Simulation summary

We ran AM05 on Li2K2SSe [P4mm] and found that its calculated widest band gap in the vicinity of the Fermi level is 2.906 eV and its calculated E_LUMO − E_HOMO is 2.906 eV.
When KLiPdCl6 [P312] is calculated with DFT-r2SCAN, the calculated widest band gap in the vicinity of the Fermi level is 1.751 eV and the calculated E_LUMO − E_HOMO is 1.751 eV.
We ran DD-r2SCANH on TiZrSr2O6 [C2/m] and found that its calculated widest band gap in the vicinity of the Fermi level is 4.878 eV and its calculated E_LUMO − E_HOMO is 4.878 eV.
We ran DFT-HSE06 on FeScRbCl6 [P312] (remark: doubtful) and found that its calculated widest band gap in the vicinity of the Fermi level is 3.727 eV.
We ran r2SCAN+D4 on La3Sr3Na3O2F16 [P1] (distant dopant pair) and found that its calculated widest band gap in the vicinity of the Fermi level is 3.990 eV and its calculated E_LUMO − E_HOMO is 1.668 eV.
We ran DFT-r2SCAN on Bi substituting for Ga in SC16 GaAs [Pa-3] (1 in 16) and found that its calculated widest band gap in the vicinity of the Fermi level is 0.262 eV and its calculated E_LUMO − E_HOMO is 0.262 eV. As measured, undoped GaAs (phase not stated) has a band gap of 1.43 eV (near room temperature).
We ran DFT-PBEsol on AlB2N3 [Pm] and found that its calculated widest band gap in the vicinity of the Fermi level is 3.061 eV and its calculated E_LUMO − E_HOMO is 3.061 eV.
We ran OFR2 on mercury on the zinc site in ZnCu2I4 [P-42m] (1 out of 4) and found that its calculated widest band gap in the vicinity of the Fermi level is 1.076 eV and its calculated E_LUMO − E_HOMO is 1.076 eV. Measurements on ZnCu2I4 (I-42m) find a band gap of 3.1 eV (film, optical absorption).
When aluminum on the cadmium site (site 2 of 3) in ZnCd3Se2Te2 [Pm] (1 out of 12) is calculated with DFT-HSE06, the calculated widest band gap in the vicinity of the Fermi level is 1.183 eV and the calculated E_LUMO − E_HOMO is 0.000 eV.
When manganese on the cobalt site in CoAuO2 [P63/mmc] (1 out of 8) is calculated with DFT-r2SCAN, the calculated widest band gap in the vicinity of the Fermi level is 0.287 eV and the calculated E_LUMO − E_HOMO is 0.000 eV.
We ran DFT-HSE06 on ruthenium on the antimony site in a sheet of AgSbGa2S5 (1 out of 4) and found that its calculated widest band gap in the vicinity of the Fermi level is 0.302 eV and its calculated E_LUMO − E_HOMO is 0.000 eV.
When WMg3O6 [R-3] is calculated with DD-RSH-CAM, the calculated widest band gap in the vicinity of the Fermi level is 6.357 eV and the calculated E_LUMO − E_HOMO is 6.357 eV.
When iron on the gallium site (site 1 of 2) in GaInP2 [P1] (1 out of 8) is calculated with DFT-HSE06, the calculated widest band gap in the vicinity of the Fermi level is 1.409 eV, the calculated E_LUMO − E_HOMO is 1.409 eV, the total spin magnetic moment of the cell is 5 μ_B and the maximum local spin moment is 3.712 μ_B. Measurements on undoped Ga0.5In0.5P (alloy, F-43m) find a band gap of 1.9 eV (298 K, direct, random alloy (disordered Ga/In)).
We ran N12-SX on NbTaLa2O8 [C2] and found that its calculated widest band gap in the vicinity of the Fermi level is 5.428 eV and its calculated E_LUMO − E_HOMO is 5.428 eV.
We ran DFT-HSE06 on indium on the zinc site in Zn2La2AsSbO2 [P4mm] (1 out of 8) and found that its calculated widest band gap in the vicinity of the Fermi level is 0.417 eV and its calculated E_LUMO − E_HOMO is 0.000 eV.
When cadmium on the lanthanum site (site 2 of 2) in triclinic W2La2O9 (1 out of 4) is calculated with DD-r2SCANH (remark: doubtful), the calculated widest band gap in the vicinity of the Fermi level is 2.931 eV.